Calculated properties

| formula | symmetry | system | method | calculated energy gap [eV] | measured |
|---|---|---|---|---|---|
| AlN(10-10) surface | - | 8.1-Å-thick slab | HSE06+D3(BJ) | 3.74 | bulk AlN (wurtzite, P63mc): band gap = 6.2 eV (300 K, direct) |
| trigonal B2NAs | P3m1, no. 156 | - | MS2 | 0.00 | - |
| trigonal Al3Ga3As2PSb3(10-10) surface | P31m, no. 157 | 6.3-Å-thick slab | PBE | 0.41 | - |
| Si2N2O | - | thin film exposing the (110) face, around 9 angstroms thick, outermost nitrogen swapped out for phosphorus | PBE | 1.95 | - |
| Si6CSnGe4 | Cm | - | PBEsol | 0.00 | - |
| orthorhombic SnSi2Ge3(010) surface | Imm2, no. 44 | 18.2 Å slab, dangling bonds saturated with H | PBE0@PBE | 1.74 | - |
| Al8P7Sb | Cm | - | HSE06@PBE | 1.47 | - |
| hexagonal Zn5Ca | P6/mmm, no. 191 | - | r2SCAN | 0.00 | - |
| TiO2 | P3121 | (10-11) surface, 7.8 Å film | PBE | 3.42 | bulk TiO2 (phase not stated): band gap = 3.0 eV (298 K) |
| Au | - | (001) film, about 10 Å thick, with Fe for the outermost Au | PBE | 0.00 | - |
| α-GeSe | Pnma | sheet, 3 layers | PBE0@PBE | 2.03 | GeSe (Pnma): band gap = 1.26 eV (nanostructure, 4 layers, diffuse reflectance) |
| monoclinic Ag4SeTe(010) surface | Pc, no. 7 | 8.7-Å-thick slab | r2SCAN | 0.80 | - |